{"compound": "ZrLi₂Rb₂Te₄", "space_group": "C2/m, No. 12", "method": "r²SCAN", "static relative permittivity": 31}
{"compound": "LiPSe₂", "space_group": "Pc, No. 7", "method": "HSE", "computed band gap [eV]": 1.3}
{"compound": "HgBiAgS₃", "space_group": "Cc, No. 9", "method": "r2SCAN+rVV10", "average volume per atom [Å³/atom]": 23}
{"compound": "ordered In₀.₂Al₀.₈P", "space_group": "I4̄, No. 82", "method": "r2SCAN+rVV10", "computed band gap [eV]": 1.9}
{"compound": "Na3TlF6", "space_group": "R3", "system": "gap: HSE06, wavelength: 589, thickness: 500", "method": "an independent-particle absorption spectrum (r2SCAN+rVV10, shifted to HSE06's gap)", "V_d": 49.0}
{"compound": "Y₂SrSi₃O₁₀", "space_group": "P4/mmm, No. 123", "method": "HSE", "computed minimum direct band gap [eV]": 6.18}
{"compound": "KCu4Se3", "space_group": "P4/mmm", "method": "r2SCAN+rVV10", "computed band gap [eV]": 0.0, "experimental value": "band gap = 0 eV (metallic, no gap)"}
{"compound": "Sr2CuO3", "space_group": "Immm", "method": "r²SCAN", "crystal density [g cm⁻³]": 5.49, "energy relative to competing phases [meV atom⁻¹]": -38, "E_coh [eV atom⁻¹]": 4.97}
{"compound": "ThAsBr", "space_group": "Pnma, No. 62", "method": "r²SCAN", "average volume per atom [Å³/atom]": 30}
{"compound": "PbAl2O4", "space_group": "Ama2", "method": "HSE", "computed band gap [eV]": 5.3}
{"compound": "hexagonal boron nitride", "method": "rev-vdW-DF2", "magnetization M [μ_B/atom]": 0.0}
{"compound": "TlSr2SbO6", "space_group": "R3", "method": "a calculation of effective masses (r2SCAN on HSE06's structure, without spin-orbit coupling)", "average hole effective mass [m₀]": 10.84, "DOS effective mass of electrons m_de [m₀]": 0.42, "minimum directional electron effective mass [m₀]": 0.39, "largest principal value of the conduction-band effective mass tensor [m₀]": 0.54, "interband spacing to the next-higher band at the electron band edge [eV]": 3.47, "hole DOS mass [m₀]": 27.92}
{"compound": "pseudowollastonite-type barium germanate", "space_group": "C2/c, No. 15", "method": "r2SCAN+rVV10", "ΔH_f [eV atom⁻¹]": -2.5}
{"compound": "PdAsP", "space_group": "P1̄, No. 2", "method": "r2SCAN, on the structure from r2SCAN+rVV10", "high-frequency dielectric constant calculated with r2SCAN": 20.12}
{"compound": "CrKTe₂", "space_group": "R3̄m, No. 166", "method": "HSE", "computed minimum direct band gap [eV]": 1.40}
{"compound": "ice XI (water)", "method": "r²SCAN", "high-frequency dielectric constant": 1.78, "lowest optical phonon frequency ω_opt(Γ) [1/cm]": 51, "maximum zone-center phonon frequency with LO-TO splitting [1/cm]": 3431, "average frequency ω_avg of the polar lattice vibrations [1/cm]": 278, "experimental value": "H2O (ice I, P63/mmc): electronic permittivity = 1.72 (243 K, square of optical refractive index)"}
{"compound": "Pt₃Sc₄", "space_group": "P4/mmm, No. 123", "method": "GGA-PBEsol", "ΔH_f [eV atom⁻¹]": -1.0}
{"compound": "Na3Sc(BO3)2", "space_group": "P-1", "method": "r²SCAN", "energy relative to competing phases [meV atom⁻¹]": 7}
{"compound": "AlIn₂AsSe₃", "space_group": "P3m1, No. 156", "method": "HSE06+D3", "average volume per atom [Å³/atom]": 25}
{"compound": "Pt₃Mg₄Sb₄", "space_group": "I4̄2m, No. 121", "method": "r²SCAN", "crystal density [g cm⁻³]": 7.99, "E_coh [eV atom⁻¹]": 3.77, "D(E_F) [per eV per atom]": 0.424}
{"compound": "Bi₃NiZr₅", "space_group": "P6₃/mcm, No. 193", "method": "PBEsol, Reuss's bound at 300 K", "PBEsol Reuss bulk modulus K_R at 300 K [GPa]": 108.4}
{"compound": "Al₂BiTe₂", "space_group": "P3̄m1, No. 164", "method": "r2SCAN+D4", "average volume per atom [Å³/atom]": 33}
{"compound": "KSn2I5", "space_group": "I4/mcm", "method": "r2SCAN+rVV10", "electron effective mass [m₀]": 0.31}
{"compound": "BiSbTeS₂", "space_group": "R3m, No. 160", "method": "r2SCAN+rVV10", "ΔH_f [eV atom⁻¹]": -0.3}
{"compound": "HgPb₄Te₅", "space_group": "R3̄m, No. 166", "system": "temperature: 600", "method": "self-consistent phonons (a learned potential corrected by r2SCAN+rVV10, on DFT's structure as the potential relaxed it when warm)", "static frequency of the softest supercell mode at 600 K from SCPH with an r2SCAN-corrected MLIP [1/cm]": -20, "static ω of the softest cell-doubling phonon (T = 600 K, SCPH, r²SCAN-corrected ML potential) [1/cm]": -20, "static SCPH frequency of the lowest zone-center optical mode at 600 K using an r2SCAN-corrected MLIP [1/cm]": 14, "anharmonicity measure σ at 600 K from SCPH with an r2SCAN+rVV10-corrected potential": 0.54, "volume at 600 K from SCPH with an r2SCAN-corrected machine-learned potential [Å³/atom]": 34.01}
{"compound": "antiperovskite potassium auride oxide", "method": "r2SCAN+rVV10", "ΔH_f [eV atom⁻¹]": -0.8}
{"compound": "KBaBi2O6", "space_group": "Fm-3m", "method": "r²SCAN", "E_p,mid/E_p,max of the three principal plasma energies": 1, "mean imaginary relative permittivity ε″ due to interband transitions in the 800–2500 nm range": 0.0, "volume-normalized absorption cross-section of a small spherical particle in water, averaged over λ = 700–1350 nm [μm² per μm³]": 36.2, "volume-normalized absorption cross-section of a small spherical particle in water, averaged over λ = 400–700 nm [μm² per μm³]": 9.6}
{"compound": "SnTi₃B₄", "space_group": "P6̄m2, No. 187", "method": "GGA-PBEsol", "phonon-limited resistivity along the most conductive direction at 300 K [μΩ cm]": 10.94, "ratio of the resistivity along the least conductive direction to that along the most conductive": 1.60, "electron-phonon resistivity at 77 K in the Ziman approximation [μΩ cm]": 0.73, "phonon-limited temperature coefficient of resistivity α (300 K) [% per K]": 0.48, "electron momentum relaxation time at 300 K (Drude model) [fs]": 26.6, "Drude plasma frequency ω_p from PBEsol [eV]": 3.84}
{"compound": "SnCa₂GeTe₄", "space_group": "Cm, No. 8", "method": "HSE", "computed band gap [eV]": 1.1}
{"compound": "NbKB₂O₆", "space_group": "Cm, No. 8", "method": "r2SCAN, of the electrons alone", "refractive index (RI)": 1.771, "birefringence Δn": 0.115}
{"compound": "demicheleite-(Cl) (BiSCl)", "space_group": "Pnma", "method": "r²SCAN", "m_h* along the heaviest direction [m₀]": 1.82, "energy separation to the next band at the valence band maximum [eV]": 0.59, "minimum energy separation to the next conduction band for states near the CBM [eV]": 0.39, "minimum VB1–VB2 splitting over states near the VBM [eV]": 0.30, "electron DOS effective mass m*_de (limited, r2SCAN) [m₀]": 1.14}
{"compound": "Ti₃O₄F₄", "space_group": "P4̄m2, No. 115", "method": "r²SCAN", "crystal density [g cm⁻³]": 3.68, "E_coh [eV atom⁻¹]": 6.07}